Calculated properties

| Formula | Symmetry | System | experiment | Method | Remark | Result |
|---|---|---|---|---|---|---|
| rhombohedral Sc$_2$YAl$_2$N$_5$ | R$\bar{3}$m, No. 166 | - | - | GGA-PBEsol | - | atomic volume 10.6 Å³/atom |
| Ge3Si2C7 | Cm | +2.4% biaxial strain in the (100) plane | - | GGA-PBE | - | atomic volume 11.7 Å³/atom |
| hexagonal KI (potassium iodide) | P6$_3$/mmc, No. 194 | at 1 GPa | - | GGA-PBE | - | volumetric change -7.577 % |
| cubic HfPtSi | F$\bar{4}$3m, No. 216 | +3% uniaxial strain along [001], other dimensions held | - | PET-OMAD-S+D3(BJ) (machine-learned potential) | - | strain energy E$_s$ 11.93 meV per atom; uniaxial stress (+ tensile, − compressive) 6.693 GPa |
| ReO3-type ferric fluoride | Pm$\bar{3}$m, No. 221 | +1.6% biaxial strain in the (001) plane, other dimensions held | - | r²SCAN | - | net spin moment 1.25 μ_B/atom |
| hexagonal TiSiC$_2$ | P6$_3$mc, No. 186 | - | - | LDA | - | effective mass of electrons 0.65 m_e |
| orthorhombic Ti$_3$MoSi$_4$ | Pmmm, No. 47 | -0.75% biaxial strain in the (010) plane | - | PET-OMat-S (machine-learned potential) | without LO-TO splitting | ω$_{max}$(Γ) 414 1/cm |
| rhombohedral Nb$_7$Ni$_6$ | R$\bar{3}$m, No. 166 | - | - | SevenNet-0 (machine-learned potential) | - | E$_{form}$ -0.20 eV per atom |
| hexagonal HfMoN$_2$ | P$\bar{6}$m2, No. 187 | +0.5% biaxial strain in the (11-20) plane | - | RPBE | - | atomic volume 11.1 Å³/atom |
| rhombohedral Li$_4$CrNi$_3$O$_8$ | R$\bar{3}$m, No. 166 | - | - | r²SCAN | - | net spin moment 0.38 μ_B/atom |
| Cu3Au-type TaIr$_3$ | - | +2.25% biaxial strain in the (001) plane | - | GGA-PBEsol | - | electronic DOS in a window of about ±0.2 eV centered on the Fermi energy 0.393 states/eV per atom; average electron speed at the Fermi level 5.867 10⁵ m/s; strain energy E$_s$ 26.22 meV per atom; average in-plane stress (σ$_{xx}$ + σ$_{yy}$)/2 (tensile > 0) 12.50 GPa |
| tetragonal Ti$_5$Cr$_2$Rh | I4/mcm, No. 140 | - | - | GGA-PBE | - | atomic volume 15.5 Å³/atom |
| Cd5Hg3S7Se | R3m | - | - | revPBE+D3(BJ) | - | theoretical VBM–CBM gap 0.00 eV |
| Nb4SiSe4 | - | sheet | - | PBE0@PBE | doubtful: the step to a band edge, which was taken from another method's bands, may not hold here | theoretical VBM–CBM gap 0.81 eV |
| NbSeTe | P-6m2 | - | - | r²SCAN | doubtful: it includes the strain energy of another functional's geometry | E$_{form}$ -0.73 eV per atom |
| beta-NaFeO2-type zinc germanium dinitride | - | - | volume = 11.40 Å³/atom (diffraction) | PET-OMAD-S (machine-learned potential) | - | atomic volume 11.3 Å³/atom |
| RuCoH3 | Cmcm | - | - | MACE-MPA-0 (machine-learned potential) | - | G$_H$ 39.48 GPa; Young's modulus (Voigt–Reuss–Hill average) 109.9 GPa; ν$_{VRH}$ 0.392; longitudinal acoustic velocity (polycrystalline average) 5.296 km s⁻¹; shear sound speed (polycrystalline) 2.232 km s⁻¹; elastic-constant Debye temperature T$_D$ 396.0 K |
| Gd2CoGa8 | P4/mmm | - | - | PBE+U | - | largest local spin magnetic moment μ$_{spin}$ 6.910 Bohr magnetons |
| In4P2AsSb | Pm | +1.5% uniaxial strain along [001], other dimensions held | - | r²SCAN | - | nearest-neighbor distance averaged over all atoms 2.620 Å; shortest As–X distance (X in the first shell) 2.625 Å; longest center-to-vertex distance in the As coordination polyhedron 2.725 Å |
| cubic CuSrLaTeO$_6$ | F$\bar{4}$3m, No. 216 | - | - | r²SCAN | - | E$_{form}$ -2.12 eV per atom |
| rhombohedral MgBeSe$_2$ | R$\bar{3}$m, No. 166 | - | - | LDA (VWN) | - | effective mass of electrons 0.31 m_e |
| tetragonal ordered SnS$_{0.5}$Se$_{0.5}$ | P4/mmm, No. 123 | +0.8% uniaxial strain along [100] | - | GGA-PBE | - | cell length c 5.956 Å; D$_{calc}$ 5.459 g/cm3; nearest-neighbor distance averaged over all atoms 2.978 Å; shortest Sn–X distance (X in the first shell) 2.978 Å; longest center-to-vertex distance in the Sn coordination polyhedron 2.983 Å; strain averaged over the two transverse directions -0.237 % |
| ordered GaSe$_{0.5}$S$_{0.5}$ | - | sheet | - | GGA-PBE | doubtful | IP 6.13 eV |
| rhombohedral barium metatitanate | - | +1.6% uniaxial strain along [0001] | - | GGA-PBE | - | strain energy E$_s$ 1.814 meV per atom; uniaxial stress (+ tensile, − compressive) 2.817 GPa |